Computed values

Calculations on Al4Co6NbTa (space group I4/mmm) with DFT (PBEsol) yield an atomic volume of 12 Å³/atom.
Calculations on L12 Ni3V with DFT (PBEsol) yield a DOS near E_F (about ±0.4 eV) of 1.177 states/eV per atom, a near-E_F spin polarization of 52.65 %, a highest Γ-point phonon frequency of the simulation cell of 277.5 cm-1 and a highest spin moment of any atom of 0.848 μ_B.
Experimentally, unstrained MgSe (phase not stated) has a density of 4.268 g/cm³. With r2SCAN meta-GGA, we obtain for zincblende magnesium selenide (-0.8% (001) biaxial strain) a crystallographic density D_x of 3.293 g/cc, a mean nearest-neighbour distance of 2.567 Å, a distance from selenium to the closest atom in its first coordination shell of 2.567 Å, a largest Se–ligand distance in the first coordination shell of 2.567 Å and an ε_⊥ (normal to the (001) plane) of 1.074 %.
With HSE06 hybrid DFT, we obtain for ZrSe (space group P-6m2) (at the lattice parameters of ZrTe) a softest optical mode frequency at q = 0 (negative if unstable) of 134.1 cm-1.
With PBEsol+D3(BJ), we obtain for CuMgP (space group F-43m) (remark: without LO-TO splitting) a highest Γ-point phonon frequency of 360 cm-1.
With r2SCAN0, we obtain for InAlSTe (space group Pm) a computed minimum vertical band gap of 2.787 eV.
With DFT-LDA, we obtain for Ni2HfSi2 (space group I4/mmm) (at 20 GPa) an atomic volume of 12 Å³/atom.
With DFT (PBEsol), we obtain for Ga3CuSc2 (space group P3m1) an atomic volume of 17 Å³/atom.
With DFT (PBEsol), we obtain for Mo2SiGe3 (space group Amm2) a K_0 of 189 GPa.
Calculations on Cu3Au3As2 (space group Fmmm) with HSE06 hybrid DFT (remark: doubtful: it includes the strain energy of another functional's geometry) yield a mixing energy relative to Cu3As and Au3As in the Pm-3m structure of -6.509 meV per atom.
As measured, unstrained Ca3SiO (Imma) has a band gap of 0.87 eV (powder, diffuse reflectance). With ωB97X, we obtain for Ca3SiO (space group Imma) (-3.6% uniaxial deformation along [010], cell otherwise fixed) a computed minimum vertical band gap of 3.762 eV.
In experiments on ZnGeP2 (I-42d), the volume is 20.05 Å³/atom (diffraction). Calculations on chalcopyrite zinc germanium phosphide (space group I-42d) with DFT (PBEsol) yield an atomic volume of 20 Å³/atom.
With DFT (PBEsol), we obtain for Pb2HgI3Cl (space group Cm) an orientationally averaged electronic relative permittivity ε_r,∞ of 4.993 and a directionally averaged long-wavelength refractive index of 2.235.
Calculations on WTi3N2 (space group Imma) with DFT-LDA yield an enthalpy of formation of -1.5 eV per atom.
Calculations on Cr2SrC2 (space group I4/mmm) (+1% (001) biaxial strain) with r2SCAN meta-GGA yield an ε_⊥ (normal to the (001) plane) of -0.681 %.
Calculations on GaAl2Zr6C3 (space group C2/m) (-2% (001) biaxial strain) with DFT (PBEsol) yield an atomic volume of 16 Å³/atom.
With HISS, we obtain for CuTiZr2 (space group P4/mmm) a computed E_g of 0.0 eV.
Measurements on unstrained Ni2B (I4/mcm) find a band gap of 0 eV (metallic, no gap). With HISS, we obtain for dinickel boride (Ni2B) (space group I4/mcm) (uniaxial strain ε = -1.2% along [001]) a computed E_g of 0.0 eV.
With DFT (PBEsol), we obtain for GaY3 (space group P4/mmm) an enthalpy of formation of -0.3 eV per atom.
With r2SCAN meta-GGA, we obtain for PtSn2HfS8 (space group C2/m) (-3% (100) biaxial strain) an atomic volume of 22 Å³/atom.
With DFT (PBEsol), we obtain for Cr2Mo6Zr3Hf (space group R3m) a polycrystalline longitudinal elastic wave velocity v_l of 5.555 km s⁻¹, a transverse acoustic velocity v_T in polycrystalline form of 2.597 km s⁻¹ and a θ_D^el of 339.0 K.
With DFT (PBEsol), we obtain for copper thiophosphate (Cu3PS4) (space group Pmn21) (-1.6% (001) biaxial strain) a softest optical mode frequency at q = 0 (negative if unstable) of 64.37 cm-1.
With HISS+SOC, we obtain for Au2MgSiSe4 (space group I-42m) a conduction-band effective mass of 0.13 mₑ.
Calculations on Au2PtBa3P3 (space group R32) with HSE06 hybrid DFT yield an enthalpy of formation of -1.0 eV per atom.